{"compound": "monoclinic lithium metatitanate", "system": "+2% biaxial strain in (100), no Poisson relaxation", "method": "DFT (PBE)", "average nearest-neighbor distance [Å]": 2.017, "smallest first-neighbour distance of oxygen [Å]": 1.969, "longest O bond length in the first coordination shell [Å]": 2.299}
{"compound": "TaWSe2Te2", "space_group": "P3m1", "method": "DFT (PBE)", "remark": "doubtful", "density of electronic states g(E) within roughly 0.4 eV on either side of the Fermi level [states/eV per atom]": 0.465}
{"compound": "SnGeSi₂O₈", "space_group": "#47", "method": "r2SCAN meta-GGA", "E_f [eV per atom]": -2.22}
{"compound": "Nb₄VSi", "space_group": "#124", "method": "r2SCAN meta-GGA", "theoretical energy band gap [eV]": 0.00}
{"compound": "HfZrGe2O8", "space_group": "C2/m", "system": "on the lattice of HfZrTi2O8", "method": "DFT (PBE)", "theoretical Eg^dir [eV]": 1.411}
{"compound": "RbAgF₃", "space_group": "#221", "system": "uniaxial [111] strain of +0.5%", "method": "r2SCAN meta-GGA", "density of electronic states g(E) within roughly 0.2 eV on either side of the Fermi level [states/eV per atom]": 0.283, "energy difference ΔE with respect to the unstrained lattice [meV/atom]": 0.057, "uniaxial stress (tension positive) [GPa]": 0.229}
{"compound": "SnSb₂Te₄", "system": "atomically thin sheet, uniaxial strain εyy = +3%, y in-plane and ⊥ shortest lattice vector", "method": "DFT-LDA", "electron affinity (EA) [eV]": 4.74}
{"compound": "antifluorite lithia", "system": "+1.2% (001) biaxial strain", "expt.": "unstrained Li2O (antifluorite, Fm-3m): highest zone-centre phonon = 520 cm⁻¹ (powder, Raman spectroscopy)", "method": "SevenNet-l3i5 (machine-learned potential)", "remark": "without LO-TO splitting", "highest-frequency Γ mode without LO–TO splitting [cm⁻¹]": 501}
{"compound": "AlB2N2P", "space_group": "Imm2", "method": "DFT (PBEsol)", "mean atomic volume [Å3/atom]": 13.1}
{"compound": "ordered In₀.₂₅Sc₀.₇₅N", "space_group": "#25", "system": "+3% (001) biaxial strain", "method": "HSE06 hybrid DFT", "theoretical Eg^dir [eV]": 2.356}
{"compound": "NaCl-type tin(II) sulfide", "expt.": "SnS (Pnma): bulk modulus = 38.68 GPa (polycrystal, 97% dense, ultrasonic speeds)", "method": "r2SCAN meta-GGA", "incompressibility [GPa]": 59}
{"compound": "MnCoP", "space_group": "#189", "system": "+2.4% (0001) biaxial strain", "method": "WC", "density of electronic states g(E) within roughly 0.2 eV on either side of the Fermi level [states/eV per atom]": 0.543, "spin polarisation near the Fermi level [%]": -52.48, "highest spin magnetic moment among all atomic sites [Bohr magnetons]": 2.749}
{"compound": "Mg₄Ag₃Au", "space_group": "#229", "system": "-0.75% (001) biaxial strain", "method": "DFT (PBEsol)", "remark": "doubtful", "density of electronic states g(E) within roughly 0.2 eV on either side of the Fermi level [states/eV per atom]": 0.293}
{"compound": "AuBS₂", "space_group": "#122", "method": "DFT (PBE)", "mean atomic volume [Å3/atom]": 16.3}
{"compound": "HfZrSe4", "system": "sheet", "method": "r2SCAN meta-GGA", "ionization potential [eV]": 5.80}
{"compound": "Fe₂OSe", "space_group": "#123", "method": "r2SCAN+rVV10", "remark": "not the ground state; doubtful", "mean atomic volume [Å3/atom]": 14.3}
{"compound": "Ni₂SbO₅", "space_group": "#141", "method": "PBE+U", "E_f [eV per atom]": -1.26}
{"compound": "ordered In₀.₅Ga₀.₅S", "space_group": "#164", "system": "+0.75% (0001) biaxial strain", "method": "PET-OMAD-S+D3(BJ) (machine-learned potential)", "mean atomic volume [Å3/atom]": 22.7}
{"compound": "Ba₄GaTaO₈", "space_group": "#12", "system": "uniaxial [100] strain of +1.2%", "method": "DFT (PBEsol)", "theoretical energy band gap [eV]": 3.19}
{"compound": "InGa3N4", "space_group": "P3m1", "system": "on the lattice of InAl3N4", "expt.": "In0.25Ga0.75N (alloy, wurtzite, P63mc): band gap = 2.71 eV (film, spectroscopic ellipsometry)", "method": "DFT (PBE)", "theoretical energy band gap [eV]": 0.88}
{"compound": "zirconium orthosilicate", "space_group": "#12", "expt.": "ZrSiO4 (I41/amd): volume = 10.93 Å³/atom (diffraction)", "method": "MACE-MPA-0 (machine-learned potential)", "mean atomic volume [Å3/atom]": 12.5}
{"compound": "bcc iron", "space_group": "#229", "expt.": "bulk modulus = 170 GPa (isothermal)", "method": "DFT-LDA", "incompressibility [GPa]": 252}
{"compound": "Li16TaNbP8O", "space_group": "R3", "method": "HSE06@PBE", "theoretical Eg^dir [eV]": 2.604}
{"compound": "Bi₄PO₄Br", "space_group": "#12", "method": "MACE-MPA-0 (machine-learned potential)", "E_f [eV per atom]": -0.99}
{"compound": "CaCu₂Si₂", "space_group": "#139", "system": "at 8 gigapascals", "expt.": "CaCu2Si2 (I4/mmm) at ambient pressure: volume = 16.32 Å³/atom (diffraction)", "method": "LAK", "mean atomic volume [Å3/atom]": 15.3}
{"compound": "Cd4SSe2Te", "space_group": "Pmm2", "system": "-1% uniaxial strain along [010]", "method": "DFT (PBEsol)", "unit cell dimension a [Å]": 4.342, "b lattice parameter [Å]": 4.300, "c [Å]": 12.27, "crystal density [g/cc]": 5.560, "average nearest-neighbor distance [Å]": 2.625, "smallest first-neighbour distance of selenium [Å]": 2.635}
{"compound": "Pd₂Ni₂GeSi₃", "space_group": "#6", "system": "uniaxial [001] strain of +1.5%", "method": "DFT (PBE)", "density of electronic states g(E) within roughly 0.2 eV on either side of the Fermi level [states/eV per atom]": 0.345, "energy difference ΔE with respect to the unstrained lattice [meV/atom]": 1.189, "uniaxial stress (tension positive) [GPa]": 1.640}
{"compound": "TiTaSiGe", "space_group": "#47", "system": "uniaxial [100] strain of -2%", "method": "DFT-LDA", "density of electronic states g(E) within roughly 0.2 eV on either side of the Fermi level [states/eV per atom]": 0.468}
{"compound": "iridium(IV) sulfide", "space_group": "#164", "method": "PBE+D3(BJ)", "density of electronic states g(E) within roughly 0.2 eV on either side of the Fermi level [states/eV per atom]": 0.524, "average band velocity magnitude at EF [10⁵ m/s]": 4.279, "shear modulus (VRH average) [GPa]": 40.47, "isotropic Young's modulus in the Voigt–Reuss–Hill (VRH) scheme [GPa]": 103.8, "relative energy vs. the Pnma polymorph [meV/atom]": 140.8}
{"compound": "Ga3SeS2", "space_group": "C2/m", "system": "+1.6% biaxial strain in the (010) plane, other dimensions held", "method": "DFT-LDA", "electron effective mass [m_0]": 0.15}
{"compound": "2H delafossite cuprous aluminate", "method": "r2SCAN meta-GGA", "theoretical energy band gap [eV]": 2.26}
{"compound": "stannic oxide", "space_group": "#60", "system": "in the TiO₂ lattice", "expt.": "SnO2 (Pbcn): band gap = 3.74 eV (film, optical transmission)", "method": "r2SCAN+rVV10", "theoretical energy band gap [eV]": 3.61}